{"compound": "CaO₆OsRu", "space_group": "P312", "method": "GW (G₀W₀@r2SCAN)", "calculated Eg [eV]": 0.4}
{"compound": "ordered Mg₀.₅Hg₀.₅S", "space_group": "P3m1", "method": "PBEsol", "stiffness matrix element C13 [GPa]": 43.32, "stiffness matrix element C33 [GPa]": 85.12, "stiffness matrix element C44 [GPa]": 14.60, "νH": 0.372, "polycrystalline longitudinal elastic wave velocity vl [km/s]": 4.000, "isotropic aggregate VS [km/s]": 1.803}
{"compound": "HfMgNiZn", "space_group": "F-43m", "method": "PET-OMat-S (machine-learned potential)", "formation energy [eV atom⁻¹]": -0.3}
{"compound": "BiNa₂SeTe₃Y", "space_group": "Pm", "system": "+2% (010) biaxial strain, out-of-plane dimension fixed", "method": "HISS", "calculated minimum direct band gap [eV]": 2.450}
{"compound": "La5Ag", "space_group": "P4/mmm", "system": "+3% biaxial strain in the (110) plane", "method": "MS-B86bl", "average volume per atom [Å3/atom]": 34}
{"compound": "In₈PbSn", "space_group": "C2/m", "method": "HSE06", "D(E) averaged from about 0.2 eV below to about 0.2 eV above EF [states/eV per atom]": 0.398}
{"compound": "ordered Na₂ZrSe₁.₅S₁.₅", "space_group": "Cm", "method": "PBEsol", "remark": "without LO-TO splitting", "highest optical phonon frequency at Γ [cm⁻¹]": 404}
{"compound": "Ca₂CdO₆Te", "space_group": "R3", "method": "PBEsol", "static dielectric constant": 13}
{"compound": "LaRu2In2B", "space_group": "P4/mmm", "method": "PET-OMat-S (machine-learned potential)", "average volume per atom [Å3/atom]": 19}
{"compound": "CuAu-ordered CuInS2", "space_group": "P-4m2", "system": "+1% biaxial strain in the (100) plane", "method": "MACE-MPA-0 (machine-learned potential)", "remark": "without LO-TO splitting", "highest optical phonon frequency at Γ [cm⁻¹]": 279, "lab value": "unstrained CuInS2 (I-42d): highest zone-centre phonon 328 cm⁻¹ (infrared spectroscopy)"}
{"compound": "ZrSnPtS6", "space_group": "P3m1", "method": "HSE06+D3(BJ)", "average volume per atom [Å3/atom]": 20}
{"compound": "ordered MoS₀.₅Se₁.₂₅Te₀.₂₅", "space_group": "P3m1", "method": "r2SCAN+rVV10", "remark": "without LO-TO splitting", "highest optical phonon frequency at Γ [cm⁻¹]": 373}